Calculated properties

crystal  space group  system  measured  functional  volume per atom [Å³ per atom]
Mg<sub>3</sub>Ag<sub>4</sub>In  R-3m  +0.5% biaxial strain in the (0001) plane  -  DFT (PBEsol)  18.1
AgGaSn  I4mm  -  -  MACE-MPA-0 (machine-learned potential)  21.6
Ga<sub>2</sub>AsSb  P3m1  -  -  PET-OMat-S+D3(BJ) (machine-learned potential)  25.9
zincblende AlP  -  -  -  DFT (PBE)  20.9
NaLaHfTiO<sub>6</sub>  F-43m  -  -  SevenNet-l3i5 (machine-learned potential)  12.8
In<sub>2</sub>Al<sub>3</sub>P<sub>5</sub>  Imm2  +1% biaxial strain in the (100) plane  -  GFN1-xTB (tight binding)  23.6
Mg<sub>2</sub>Zn<sub>2</sub>S<sub>3</sub>Se  Amm2  -1% biaxial strain in the (100) plane  -  PET-OMat-S+D3(BJ) (machine-learned potential)  21.4
SnGeO<sub>4</sub>  Cmmm  +3% uniaxial strain along [100]  -  rigid-ion Morse (force field)  10.8
Al<sub>2</sub>PSb  R3m  -  -  PET-MAD-S 1.6 (machine-learned potential)  24.8
RbAu<sub>5</sub>  P6/mmm  -  volume = 21.30 Å³/atom (diffraction)  DFT (PBE)  22.7
alpha-Li<sub>2</sub>O  -  at 3 GPa  Li2O (Fm-3m) at ambient pressure: volume = 8.19 Å³/atom (diffraction)  SevenNet-0 (machine-learned potential)  8.1
PbHfSi<sub>2</sub>O<sub>8</sub>  Imm2  -  -  DFT (PBEsol)  10.6
CoCu<sub>3</sub>  R-3m  -4.5% biaxial strain in the (11-20) plane  -  DFT (PBEsol)  10.6
IrNi<sub>3</sub>SiGe<sub>3</sub>  Pm  -  -  r2SCAN meta-GGA  13.6
ReB2-type WB2  P63/mmc  -  WB2 (P6/mmm): volume = 8.03 Å³/atom (diffraction)  PET-OMAD-S (machine-learned potential)  9.4
HfSiTe  P4/nmm  -  volume = 21.84 Å³/atom (diffraction)  PBE+D3(BJ)  20.8